Calculated properties

crystal, symmetry, system, theory, remark, result, experiment
Cd2In3MnZn, "C2/m, no. 12", -, SOGGA, doubtful, density of states within about 0.2 eV of the Fermi energy 0.445 states/eV per atom, -
Ag2Au2Ga, "P4/mbm, no. 127", -, r2SCAN meta-GGA, -, unit cell dimension a 6.749 angstrom; c-axis length 4.083 angstrom; mass density 12.13 g cm⁻³; mean nearest-neighbour distance 2.656 angstrom; shortest Au–neighbor distance in the first coordination shell 2.573 angstrom; largest Au–ligand distance in the first coordination shell 2.887 angstrom, -
Al4Ba, "I4/mmm, no. 139", (001) in-plane biaxial strain of -1.5%, r2SCAN meta-GGA, -, lowest zone-centre optic mode frequency (negative when imaginary) 87.05 cm⁻¹, -
Al4CaIrSi2, "P4/mmm, no. 123", +3.6% [100]/[001] shear strain, DFT-LDA, -, density of states within about 0.2 eV of the Fermi energy 0.205 states/eV per atom, -
B2Co3Ho, "P6/mmm, no. 191", -, HISS, -, magnetic moment 0.82 Bohr magnetons per atom, saturation moment per atom 1.627 μB (magnetization at 4.2 K up to 7 T)
AlMg2NaSe4, "I-42m, no. 121", -, MACE-MPA-0+D3(BJ) (machine-learned potential), doubtful: it relaxed to a cell whose proportions differ from the given one's by over 8%, single-crystal elastic constant C11 81.44 GPa; single-crystal elastic constant C12 32.65 GPa; single-crystal elastic constant C13 35.68 GPa; single-crystal elastic constant C33 26.91 GPa; single-crystal elastic constant C44 20.33 GPa, -
Co5CuGe3, "P63/mcm, no. 193", -, r2SCAN meta-GGA, -, magnetic moment 0.46 Bohr magnetons per atom, -
C12H4N2Se2, "P-1, no. 2", at the lattice parameters of C12H4N2S2, HSE06+D3, -, computed smallest direct gap 1.168 eV, -
SbSrZr, "I4/mmm, no. 139", (001) in-plane biaxial strain of +1.2%, TM, -, cell volume per atom 29.3 Å^3/atom, -
Cd5S6SeZn2, "R3m, no. 160", under uniaxial strain of -2% in the [0001] direction, Stillinger-Weber (force field), -, E(ε) − E(0) 3.405 meV per atom; axial stress under uniaxial loading (tensile positive) -2.300 GPa, -
Sr2ZrRuO6, Fm-3m, -, MACE-MPA-0 (machine-learned potential), -, cell volume per atom 13.6 Å^3/atom, -
SrZn4Ge3, P4/mmm, -, PBEsol+D3(BJ), -, density of states within about 0.2 eV of the Fermi energy 0.215 states/eV per atom, -
Yb2CN2Cl2, C2/m, -, optB86b-vdW+U+SOC, 4f levels left out, computed smallest direct gap 4.947 eV, -
NiO8PdSn2, "Imm2, no. 44", -, r2SCAN meta-GGA, -, computed band gap 0.00 eV, -
AlCo4Pt4, "I4/mmm, no. 139", -, DFT (PBEsol), -, single-crystal elastic constant C44 152.6 GPa; Poisson's ratio from the Hill-averaged bulk and shear moduli 0.301; isotropic aggregate VP 4.913 km s⁻¹; transverse acoustic velocity vT in polycrystalline form 2.619 km s⁻¹; elastic Debye temperature θD 371.0 K, -
Li2S6SiTl2, "Cc, no. 9", -, r²SCAN+SOC, -, computed smallest direct gap 1.680 eV, -